Calculated properties

wurtz-stannite AgCd₂GaSe₄
functional: HSE06
calculated band gap: 1.53 eV
measured: band gap = 1.7 eV (293 K, optical absorption edge)